First-principles data

a (001)-oriented AsSF surface [P212121] was studied in r²SCAN+rVV10, where its specific surface energy equals 0.20 J/m².
Within r2SCAN, SrHfO3 [Pnma] is found to have a shear modulus of 97 GPa and a Young's modulus of 243 GPa. In the lab, it shows a shear modulus of 87.9 GPa (orthorhombic perovskite, ceramic, 298 K, 91% dense, ultrasonic pulse-echo) and a Young's modulus of 220 GPa (perovskite, polycrystal, 91% dense).
Within r2SCAN, CoN [F-43m] is found to have a shear modulus of 55 GPa and a Young's modulus of 151 GPa.
Ti3Nb2C3N2 [P-3m1] was studied in linear response in r²SCAN, where its electron-phonon coupling constant λ equals 0.76.
LiMgPtCd [F-43m] was studied in r²SCAN+rVV10, where its bulk modulus K equals 91 GPa.
Within r²SCAN+rVV10, a (110)-oriented LiMg6ScO8 surface [Fm-3m] is found to have a specific surface energy of 2.82 J/m².
Sc2ReRu [Fm-3m] (no spin) was studied in r2SCAN, where its volumetric mass density equals 9.36 g/cm^3 and its D(E_F) equals 1.142 per eV per atom.
Pt3Ga7 [Im-3m] was studied in r2SCAN, where its bulk modulus K equals 129 GPa.
Within r²SCAN+rVV10, In4Se3S2 [C2/m] is found to have a formation energy per atom of -0.64 eV/atom.
Within r²SCAN+rVV10, InSI [R3m] is found to have a volumetric mass density of 5.20 g/cm^3, a formation energy with respect to competing phases of 31 meV atom⁻¹ and an E_coh of 3.06 eV/atom. In experiments on InSI (tetragonal), the density is 4.11 g/cm³ (experimental density, not X-ray).
GeNbCl6F2 [C2/m] was studied in HSE06, where its computed smallest valence-to-conduction band separation at the same k-point equals 3.17 eV.
Within PBEsol, NdZn3Pb [I4mm] is found to have a bulk modulus K of 70 GPa.
Within r2SCAN, LiTiS2 [R-3m] is found to have a volume per atom of 16.2 A^3/atom. Measurements on LiTiS2 (P-3m1) find a volume of 16.03 Å³/atom (diffraction).
Within r²SCAN+rVV10, Cs2PtSe12 [P213] is found to have a formation energy per atom of -0.38 eV/atom.
Zr3Al2SiC5 [P63mc] was studied in r²SCAN+rVV10, where its bulk modulus K equals 196 GPa.
Within r²SCAN, Reuss's bound at 300 K, L12 CoPt3 is found to have a B_R (300 K, r2SCAN) of 232.5 GPa.